| Formula | Space group | Case | Method | Result | experiment |
|---|---|---|---|---|---|
| KInF3 | Fm-3m | - | DFT (r2SCAN) | density 3.62 g/cm³; cohesive energy 3.82 eV/atom | - |
| NaSr2GdTe4 | Cmmm | - | DFT (r2SCAN) | net moment 0.00 μB per atom | - |
| Bi2Hg6Te9 | Cm | - | r2SCAN+D4 | net moment 0.00 μB per atom | - |
| NaRhIn2 | Cmcm | - | DFT (r2SCAN) | net moment 0.00 μB per atom | - |
| Li4NiSbO6 | C2 | double counting: following, kelvin: 600 | PBEsol+DMFT at 600 K, paramagnetic | paramagnet's largest lasting local moment along one axis by DMFT 1.0 μB; largest instantaneous local moment along one axis by DMFT 1.34 μB | - |
| Nb3Au2 (0 0 1) | I4/mmm | - | DFT (r2SCAN) | work function 4.74 eV | - |
| TiNbSi | Pnma | - | DFT (r2SCAN) | density 5.91 g/cm³; energy above competing phases 23 meV/atom; cohesive energy 5.96 eV/atom; states at Fermi level 0.67 per eV per atom | - |
| BaAgPb | P-6m2 | - | DFT (r2SCAN) | density 7.84 g/cm³; energy above competing phases 22 meV/atom; cohesive energy 3.08 eV/atom; states at Fermi level 0.20 per eV per atom | - |
| La6NiAl2 | Immm | - | DFT (r2SCAN) | density 5.71 g/cm³; energy above competing phases 65 meV/atom; cohesive energy 4.17 eV/atom; states at Fermi level 0.95 per eV per atom | - |
| CuNiF6 | R32 | - | r2SCAN+U | density 4.49 g/cm³; energy above competing phases 22 meV/atom | - |
| Cs2WO4 | R3m | - | hybrid DFT (HSE06) | energy of formation -2.15 eV per atom | - |
| KAgPdI6 | P-31c | - | r2SCAN+rVV10 | volume 35.4 Å³ per atom | - |
| SnVF8 | Cmmm | - | r2SCAN+rVV10 | energy of formation -2.90 eV per atom | - |
| TlCaCl3 | Pnma | - | r2SCAN+rVV10 | net moment 0.00 μB per atom | - |
| FeF5 | I4/m | - | r2SCAN+U | volume 13.0 Å³ per atom | - |
| FeOF | Pmn21 | - | DFT (r2SCAN) | mean altermagnetic splitting 0.096 eV; lead of the best altermagnetic order over the best other 25.6 meV per magnetic atom | - |
| Y2CdO4 | Fd-3m | - | DFT (r2SCAN) | net moment 0.00 μB per atom | - |
| Zn3Te2I2 | Fmm2 | - | hybrid DFT (HSE06) | calculated band gap 2.51 eV | - |
| Y2Ta2Co15 | R-3m | - | DFT (r2SCAN) | largest atomic moment 1.85 μB; magnetisation 1.06 T; size of the spin polarisation at Fermi level 44 %; lead of parallel spins over the best other order 87 meV per magnetic atom | - |
| Ba2CdAs2 | Cmc21 | - | r2SCANh | volume 32.8 Å³ per atom | volume 32.18 Å³/atom (150 K, diffraction) |
| Sc2CuAl3 | R-3m | - | DFT (r2SCAN) | bulk modulus 100 GPa | - |
| CeMg8Ni | P4/m | - | DFT (r2SCAN) | calculated band gap 0.00 eV | - |
| CsCrCl3 | Pm-3m | - | DFT (r2SCAN) | energy of formation -1.81 eV per atom | - |
| triclinic K2Mo4O13 | - | - | DFT (r2SCAN) | energy of formation -2.18 eV per atom | - |